First-principles data

## Li2TlBiO4 (I-42m)
GAM results
remark: doubtful: it relaxed to a cell whose proportions differ from the given one's by over 8%
atomic volume: 14.9 Å3/atom

## LaIr2GeSi (I4mm)
PET-OMat-S (machine-learned potential) results
G_VRH: 85.08 GPa
Hill Young's modulus EH: 210.5 GPa
elastic stiffness constant C11: 259.1 GPa
elastic stiffness constant C12: 103.9 GPa
elastic stiffness constant C13: 77.48 GPa
elastic stiffness constant C33: 187.5 GPa

## CoNi₄ (Immm, no. 71)
HISS results
remark: doubtful: the cell isn't fully relaxed
magnetic moment per atom: 1.18 μB per atom

## magnesium orthogermanate (Fd-3m, no. 227), +2% (001) biaxial strain
r2SCAN results
static dielectric constant: 8.5

## Ta₂VCN₂ (Ama2, no. 40)
HISS+SOC results
calculated energy gap: 0.00 eV

## ordered AlP₀.₇₅As₀.₂₅ (P-4m2, no. 115), -1% (001) biaxial strain
r2SCAN results
atomic volume: 20.8 Å3/atom

## La₃Sn (Pm-3m, no. 221)
LDA results
atomic volume: 30.3 Å3/atom
experiment: volume 33.65 Å³/atom (diffraction)

## SrAgSi (P6₃/mmc, no. 194)
WC results
ΔHf: -0.39 eV/atom

## Y₂VCu₃ (R-3m, no. 166)
r2SCAN results
N(E) within ~0.2 eV of EF: 0.704 states/eV per atom
spin polarization near the Fermi level: -19.09 %
highest spin moment of any atom: 2.673 μ_B

## Rb₂InScS₄ (P-3m1, no. 164)
PBEsol results
atomic volume: 24.1 Å3/atom

## Na₃H₂F (I4/mmm, no. 139)
HSE06 results
atomic volume: 13.3 Å3/atom

## Y₄Au₃Zn (P4/mmm, no. 123)
PET-MAD-S 1.6 (machine-learned potential) results
frequency of the lowest Γ-point optical mode (negative values denote imaginary frequencies): 39.36 1/cm

## Ti₂Co₃NiAl₆ (I4mm, no. 107), pressurized to 1.5 GPa
r2SCAN results
N(E) within ~0.4 eV of EF: 0.571 states/eV per atom

## In₂AlNSb₂ (P3m1, no. 156), pressurized to 6 GPa
PBEsol results
N(E) within ~0.2 eV of EF: 0.236 states/eV per atom
isotropically averaged Drude plasma energy: 2.523 eV
ħω_p,ab: 2.817 eV
intraband plasma frequency ωp (E ∥ c): 1.797 eV
direction-averaged resistivity scaling figure of merit (ρ0λ): 48.52 10⁻¹⁶ Ω m²
basal-plane ρλ: 40.34 10⁻¹⁶ Ω m²

## Zr₅W (C2/m, no. 12)
OFR2 results
atomic volume: 21.4 Å3/atom

## PdAuSn (F-43m, no. 216)
RPA@r2SCAN results
ΔHf: -0.11 eV/atom